Calculations on neutral Cd_Te (site 1 of 2) in Be3CdS2Te2 (R3m) (supercell of 32 atoms) with r²SCAN+D3(BJ) yield a theoretical largest Eg near the Fermi energy of 0.955 eV and a theoretical energy separation between the highest filled and lowest empty states of 0.178 eV.
With TPSS, we obtain for GeSi13 (R3m) a theoretical largest Eg near the Fermi energy of 0.608 eV and a theoretical energy separation between the highest filled and lowest empty states of 0.608 eV.
With rev-vdW-DF2, we obtain for Ga2AsBr (R3m) (-0.5% biaxial strain in the (0001) plane, indexed on the ordered cell) a theoretical largest Eg near the Fermi energy of 1.101 eV and a theoretical energy separation between the highest filled and lowest empty states of 1.101 eV.
With PBEsol, we obtain for a cobalt dopant on a sodium site in B1 sodium fluoride (1 in 16) a theoretical largest Eg near the Fermi energy of 4.554 eV and a theoretical energy separation between the highest filled and lowest empty states of 0.000 eV. As measured, undoped NaF (Fm-3m) has a band gap of 11.5 eV.
Calculations on P_C in 2H-SiC (P63mc) (1/24 substitution) with PBE0 yield a theoretical largest Eg near the Fermi energy of 3.031 eV and a theoretical energy separation between the highest filled and lowest empty states of 0.000 eV. When undoped SiC (2H, P63mc) is measured, the band gap is 3.2 eV.
With HSE06, we obtain for a neutral Ga vacancy (site 1 of 2) in GaAlN2 (P3m1) (32-atom cell) (remark: doubtful) a theoretical largest Eg near the Fermi energy of 1.111 eV.
Calculations on CrGaO3 (R3c) with HSE06 yield a theoretical largest Eg near the Fermi energy of 4.395 eV, a theoretical energy separation between the highest filled and lowest empty states of 4.395 eV and a largest local spin magnetic moment μ_spin of 2.899 μ_B.
With AM05, we obtain for ordered In0.5GaAl0.5O3 (R3) a theoretical largest Eg near the Fermi energy of 2.604 eV and a theoretical energy separation between the highest filled and lowest empty states of 2.604 eV.
With HSE06@PBE, we obtain for neutral V_O (next to 4 Mg and 2 Zn) in Mg5Zn2O7 (C2/m) (supercell of 42 atoms) a theoretical largest Eg near the Fermi energy of 3.528 eV and a theoretical energy separation between the highest filled and lowest empty states of 3.528 eV.
Calculations on a neutral O interstitial in Hf2GeSiO8 (I-4) (24-atom cell) with HSE06@PBE yield a theoretical largest Eg near the Fermi energy of 6.316 eV and a theoretical energy separation between the highest filled and lowest empty states of 6.316 eV.
With LAK, we obtain for ordered SrHf0.5Zr0.5O3 (P4/mbm) a theoretical largest Eg near the Fermi energy of 4.498 eV and a theoretical energy separation between the highest filled and lowest empty states of 4.498 eV.
With SCAN, we obtain for Si substituting for As (site 3 of 3) in In3Ga2P2As3 (R3m) (11.1% Si) a theoretical largest Eg near the Fermi energy of 0.242 eV and a theoretical energy separation between the highest filled and lowest empty states of 0.000 eV.